Calculated properties

At the revPBE+D3(BJ) level, a sheet of CaH2O2 shows a calculated band gap of 3.72 eV. According to DFT-HSE06, ordered In$_{0.2}$Ga$_{0.8}$As (space group R3m) has a calculated band gap of 0.86 eV. When In0.2Ga0.8As (alloy, F-43m) is measured, the band gap is 1.13 eV (film, 300 K, direct; epitaxial single crystal on (100) GaAs, n = 1e17-1e18 cm-3, electroreflectance). At the HSE06@PBE level, yttrium orthoniobate (space group I$\bar{4}$m2) (+2% strain applied along the [110] axis) shows a calculated band gap of 3.79 eV. Experimentally, unstrained YNbO4 (monoclinic fergusonite, C2/c) has a band gap of 4.56 eV (powder, 300 K, diffuse reflectance). At the GW (G₀W₀@PBE) level, lanthanum yttriate (space group P3m1) shows a calculated band gap of 5.70 eV. At the DFT-PBEsol level, Hf3Si3N8 (space group Imm2) shows a calculated band gap of 1.21 eV. According to HSE06@PBE, ordered Sn$_{0.75}$Si$_{0.25}$C (space group P$\bar{4}$3m) (under biaxial strain of +0.75% in the (001) plane) has a calculated band gap of 2.28 eV. According to LAK, Co$_4$Hf$_4$Si$_7$ (space group I4/mmm) (-1% strain applied along the [001] axis) has a calculated band gap of 0.00 eV. At the HSE06@PBE level, SnGeSi$_2$O$_8$ (space group C2) (under biaxial strain of -1.5% in the (001) plane) shows a calculated band gap of 5.15 eV. According to DFT-PBEsol, ordered Hf$_{0.25}$Ti$_{0.75}$Si (space group Pm) (under biaxial strain of -1% in the (001) plane) has a calculated band gap of 0.00 eV. According to DFT (LDA), ordered AlP$_{0.5}$As$_{0.5}$ (space group P$\bar{4}$m2) has a calculated band gap of 1.30 eV. According to DFT (LDA), tetragonal perovskite monostrontium ruthenate (space group I4/mcm) (+2.4% axial strain along [110] at fixed cross-section) has a calculated band gap of 0.00 eV. Experimentally, unstrained SrRuO3 (phase not stated) has a band gap of 0 eV (metallic, no gap). At the DFT-r2SCAN level, NbMoSe2Te2 (space group P-6m2) (at 1.5 GPa) shows a calculated band gap of 0.00 eV. At the GW (G₀W₀@PBE) level, w-BN (space group P63mc) (+1% biaxial strain in the (10-10) plane) shows a calculated band gap of 6.76 eV. As measured, unstrained BN (phase not stated) has a band gap of 6.4 eV (300 K, indirect). According to DFT-HSE06, silicon(IV) oxide (space group I4$_1$/amd) has a calculated band gap of 7.82 eV. In the lab, SiO2 (amorphous, fused silica) shows a band gap of 9.0 eV (298 K). According to revTPSS, Ge$_5$SSe$_2$Te$_2$ (space group Cm) has a calculated band gap of 0.33 eV. According to WC, WNbSi4 (space group Cmmm) has a calculated band gap of 0.00 eV. At the DFT-PBE level, Co4GeP (space group P-6m2) shows a calculated band gap of 0.00 eV. According to DFT-r2SCAN, YLuTa2O8 (space group P2) (+1.2% biaxial strain in the (010) plane) has a calculated band gap of 4.51 eV. According to LAK, CuIn$_2$ (space group Fm$\bar{3}$m) (in the AuIn$_2$ lattice) has a calculated band gap of 0.00 eV. At the AM05 level, titanium(IV) oxide (space group P4$_2$/mnm) (in the ZrO$_2$ lattice) shows a calculated band gap of 1.55 eV. In experiments on unstrained TiO2 (anatase, I41/amd), the band gap is 3.18 eV. According to DFT-PBE, ilmenite-type magnesium metastannate (space group R$\bar{3}$) (R$\bar{3}$ ordered phase, 25% dissimilar pairs) has a calculated band gap of 2.82 eV. Measurements on MgSnO3 (phase not stated) find an optical gap of 3.38 eV (film, direct allowed, spray-deposited from 1:1 Mg:Sn solution, annealed at 500 C, Tauc plot). At the HSE06@PBE level, ordered Ga$_{0.375}$Al$_{0.625}$N (space group P3m1) (P3m1 ordered phase, 25% dissimilar pairs) shows a calculated band gap of 4.25 eV. At the DFT-r2SCAN level, CdGa$_2$As$_2$ (space group Cmmm) (at a pressure of 4 GPa) shows a calculated band gap of 0.00 eV. According to DFT (LDA), IrPtGe$_2$ (space group Pmc2$_1$) has a calculated band gap of 0.00 eV.